When Co4 Fe1 Ga2 Mn1 (#160) (R3m-ordered, unlike-pair fraction 75%) is calculated with r²SCAN, the near-Fermi-level density of states (DOS, window half-width ≈ 0.4 eV) is 0.628 states/eV per atom, the spin polarisation near the Fermi level is -18.94 %, the largest local magnetic moment (spin contribution) is 3.224 μB and the energy per atom referenced to the R-3m-ordered phase with 100% unlike pairs is 20.40 meV atom⁻¹.
We ran AM05 on RbIn2TiCl6 (R3) (-0.75% biaxial strain in the (0001) plane) and found that its magnetic moment is 0.10 μB per atom.
When tin (Sn) (#166) is calculated with PET-OMAD-S (machine-learned potential), the V/N is 26.3 Å³/atom. Experiment gives Sn (I41/amd) a volume of 27.05 Å³/atom (diffraction).
When dimanganese nitride (Mn2N) (#60) (ferromagnetic configuration) is calculated with HSE12s, the magnetic moment is 2.26 μB per atom.
When Se3 Sn1 Te3 V2 (#156) is calculated with LDA, the magnetic moment is 0.24 μB per atom.
When C6H8N2O4S (P21/m) is calculated with r2SCAN+D4 (remark: doubtful), the hole eff. mass (directional harmonic avg.) is 7.000 mₑ.
When In2Ga2PAs3 (F-43m) is calculated with GGA-PBEsol, the Vickers hardness (empirical model) is 5.078 GPa, the longitudinal wave velocity of the polycrystalline aggregate is 4.545 km s⁻¹, the transverse wave speed cT in a polycrystalline solid is 2.534 km s⁻¹ and the elastic-constant Debye temperature TD is 288.2 K.
When Ba2AlNbO6 (Fm-3m) is calculated with SevenNet-0+D3(BJ) (machine-learned potential), the E_form is -3.01 eV atom⁻¹.
When Ge1 Li1 Lu1 Ni1 (#216) is calculated with GGA-PBEsol (remark: doubtful), the average ε∞ is 22.01 and the zero-frequency electronic refractive index (directional average) is 4.691.
We ran GGA-PBEsol on Ge4 V1 W1 (#12) (biaxial ε∥ = -2.4%, (100) plane) and found that its calculated electronic band gap is 0.00 eV.
We ran MACE-MPA-0 (machine-learned potential) on Ni2 Si4 Ti1 V1 (#123) (P4/mmm-ordered, unlike-pair fraction 67%) and found that its V/N is 12.1 Å³/atom.
We ran GGA-PBEsol on Ti3Re8Al (P3m1) (-1.5% biaxial strain in the (0001) plane) and found that its calculated electronic band gap is 0.00 eV.